Simulation summary

compound & symmetry & case & functional & remark & net magnetic moment [μB per atom] & lab value \\
\hline
AlPtMn6 & Pm-3 & - & DFT (PBEsol) & - & 0.41 & - \\
B2 AlFe & - & biaxial ε∥ = +1.6%, (111) plane & HSE06 hybrid DFT & - & 1.18 & - \\
Rh2MnSi & Fm-3m & - & DFT-LDA & - & 1.11 & - \\
Na2Li2RhO4 & C2/m & - & HISS & - & 0.11 & - \\
BaCrS2 & P4/nmm & spins parallel & PBEsol+SOC & - & 0.99 & - \\
Fe6Pt5Ni & Immm & -1% biaxial strain in the (100) plane & DFT (PBEsol) & - & 1.60 & - \\
Pd3Fe & Pmmn & AFM ↑↑↓↓ & r2SCAN meta-GGA & - & 0.00 & Pd3Fe (Pm-3m): saturation moment per atom = 1.1 μB (magnetic induction) \\
Ti2FeS4 & F-43m & - & DFT-LDA & - & 0.00 & - \\
Ru6AgCo & P2/m & keeping the CoAgCu6 lattice & HSE06 hybrid DFT & - & 0.25 & - \\
SnCo7 & Fm-3m & keeping the Pd7Sn lattice & DFT (PBEsol) & - & 1.47 & - \\
AuNi5 & P4/mmm & - & HSE06 hybrid DFT & doubtful: the run may have ended in a false, metastable or unconverged electronic or spin state & 0.76 & - \\
wolframite-type MoNiO4 & - & ++− spin pattern & DFT-LDA & - & 0.10 & - \\
Cd2Pt3Fe & P4/mmm & keeping the FePt3Zn2 lattice & WC & - & 0.56 & - \\
Co3Al & Pm-3m & - & r2SCAN meta-GGA & - & 1.13 & - \\
AgV2Te4 & P3m1 & - & r2SCAN+rVV10 & - & 0.43 & - \\
Cu3CoPd4O8 & R-3m & - & r2SCAN meta-GGA & - & 0.31 & - \\
Ni2CoSn & F-43m & - & DFT-LDA & - & 0.00 & - \\
Cu3CoTa4Nb4Ti4 & P-43m & - & DFT (PBEsol) & - & 0.06 & - \\
Cr4WC4N & R-3m & - & AM05 & - & 0.64 & - \\
Ni4PdPt3 & Pmm2 & - & HSE06 hybrid DFT & - & 0.67 & - \\
V2TeSe6 & P-31m & - & r2SCAN+D3(BJ) & - & 0.25 & - \\
Ag14RhCo & Cmmm & - & DFT (PBEsol) & - & 0.10 & - \\
FePt5 & Cmmm & spins alternating (110) planes & DFT (PBEsol) & - & 0.00 & - \\
SmKO2 & R-3m & - & PBEsol+SOC & - & 1.24 & - \\